First-principles data

When HP3-SiS2 is calculated with r2SCAN+rVV10, the volume is 21.7 Å³ per atom. Experiment gives it a volume of 21.34 Å³/atom (diffraction).
We ran r2SCAN+rVV10 on ordered Rb0.5Li0.5Br (Cmcm) and found that its volume is 30.6 Å³ per atom. Measurements on it find a volume of 31.56 Å³/atom (diffraction).
We ran HSE06 on ScCrTeO6 (P-31c) and found that its volume is 11.1 Å³ per atom.
When Tb11Rh4Cd9 (Cmmm) is calculated with r2SCAN, the volume is 23.8 Å³ per atom.
When Ti3CSb (Cmcm) is calculated with r2SCAN, the volume is 15.3 Å³ per atom.
When SrPbTi2O6 (Amm2) is calculated with r2SCAN, the volume is 12.4 Å³ per atom.
When roaldite (Fe4N) is calculated with r2SCAN, the volume is 10.9 Å³ per atom. Experiment gives Fe4N (P-43m) a volume of 10.89 Å³/atom (diffraction).
When ZrAsTe (Immm) is calculated with r2SCAN, the volume is 24.1 Å³ per atom.
When Sc7Tl3 (Immm) is calculated with r2SCAN, the volume is 23.2 Å³ per atom.
We ran HSE06 on PtAs2 (C2/c) and found that its volume is 20.0 Å³ per atom. As measured, PtAs2 (Pa-3) has a volume of 17.70 Å³/atom (diffraction).
When Ca2NCl (R-3m) is calculated with r2SCAN+rVV10, the volume is 18.7 Å³ per atom.
When Ag2O3 (Fdd2) is calculated with r2SCAN, the volume is 12.5 Å³ per atom. As measured, it has a volume of 12.36 Å³/atom (diffraction).
We ran r2SCAN on Li5NbO5 (C2/m) and found that its volume is 9.7 Å³ per atom.
When tetragonal zircon BiVO4 (I41/amd) is calculated with HSE06, the volume is 14.3 Å³ per atom. Measurements on it find a volume of 14.63 Å³/atom (diffraction).
When BaBiF5 (C2/c) is calculated with r2SCAN+rVV10, the volume is 15.6 Å³ per atom.
We ran r2SCAN+rVV10 on SbAsTeSe2 (R3m) and found that its volume is 26.7 Å³ per atom.
When perovskite CdVO3 (Pnma) is calculated with r2SCAN, the volume is 10.6 Å³ per atom.
When Sr2MnZrO6 (Fm-3m) is calculated with r2SCAN+U, the volume is 12.4 Å³ per atom.
When NiCd3 (P42/mnm) is calculated with r2SCAN, the volume is 19.7 Å³ per atom.
When Ba3InAs3 (Pnma) is calculated with r2SCAN+rVV10, the volume is 33.3 Å³ per atom. Experiment gives it a volume of 32.86 Å³/atom (diffraction).
When ScInS3 (Cmc21) is calculated with r2SCANh, the volume is 24.0 Å³ per atom.
We ran r2SCAN on Hf3GaC (Cmcm) and found that its volume is 16.9 Å³ per atom.
When ZrSnTe (P4/nmm) is calculated with r2SCAN, the volume is 24.6 Å³ per atom.
We ran r2SCAN+rVV10 on ordered Mg0.5Hg0.5Te (I-42d) and found that its volume is 34.0 Å³ per atom.